Simulation summary

* CoPtBr6 (space group C2/m), spins alternating (110) planes: HSE06 net spin moment 0.00 Bohr magnetons per atom
* tetragonal Co2KSe2 (space group #139): PBEsol+SOC net spin moment 0.35 Bohr magnetons per atom
* monoclinic Cr2VTiN4 (space group #6): HSE06 (remark: doubtful) net spin moment 0.47 Bohr magnetons per atom
* tetragonal NiPdPt2Co2 (space group #99), +0.75% biaxial strain in the (001) plane: AM05 net spin moment 0.92 Bohr magnetons per atom
* tetragonal Al2CoPt2 (space group #139): PBEsol+SOC net spin moment 0.34 Bohr magnetons per atom
* Sc3Cu4 (space group I4/mmm), -0.8% biaxial strain in the (001) plane: HISS net spin moment 0.14 Bohr magnetons per atom
* cubic Co2Ta (space group #227), on the lattice of PuCo2: PBEsol net spin moment 0.30 Bohr magnetons per atom
* orthorhombic NbV2TiO8 (space group #21): SOGGA net spin moment 0.24 Bohr magnetons per atom
* tetragonal CuKPS4 (space group #82): r2SCAN net spin moment 0.14 Bohr magnetons per atom
* hexagonal Fe2CuAuO4 (space group #187), +1.2% biaxial strain in the (0001) plane: r2SCAN net spin moment 1.25 Bohr magnetons per atom
* orthorhombic ordered Hf1.5Ti0.5Fe (space group #38): PBEsol net spin moment 0.12 Bohr magnetons per atom
* orthorhombic ordered Co2VSi1.5Ge0.5 (space group #38): PBEsol (remark: doubtful) net spin moment 0.01 Bohr magnetons per atom
* monoclinic Ru2FeCrTa2 (space group #12), +4.5% uniaxial strain along [100], other dimensions held: MS-B86bl (remark: doubtful) net spin moment 0.14 Bohr magnetons per atom
* tetragonal Al4Fe5Mn (space group #123): WC net spin moment 0.38 Bohr magnetons per atom
* trigonal WRhBaO6 (space group #149): optPBE-vdW net spin moment 0.11 Bohr magnetons per atom
* tetragonal Pd5VTe (space group #123), +1.5% uniaxial strain along [001]: HSE06 net spin moment 0.00 Bohr magnetons per atom
* rhombohedral FeCr3Ta2 (space group #166): LAK net spin moment 0.61 Bohr magnetons per atom
* tetragonal SnCu14Mn (space group #123): PBEsol net spin moment 0.26 Bohr magnetons per atom
* tetragonal Cu2MnMgN (space group #123): PBEsol net spin moment 0.00 Bohr magnetons per atom
* tetragonal Ga2Cu4TiSc (space group #123): PBEsol net spin moment 0.07 Bohr magnetons per atom
* Cr3AlN2 (space group P63/mmc): PBEsol+SOC net spin moment 0.84 Bohr magnetons per atom
* TiPt3SiGe (space group P-6m2): SCAN net spin moment 0.11 Bohr magnetons per atom
* monoclinic VHf2S2Se4 (space group #8), +1% biaxial strain in the (001) plane: HSE06+D3(BJ) net spin moment 0.11 Bohr magnetons per atom
* monoclinic H4FeO2Cl2 (space group #12), +3% uniaxial strain along [001]: r2SCAN+rVV10 net spin moment 0.44 Bohr magnetons per atom; vs measured: unstrained H4FeO2Cl2 (C2/m): saturation moment per atom 0.4722 μB (in a saturating field, 4 K, static-field magnetization)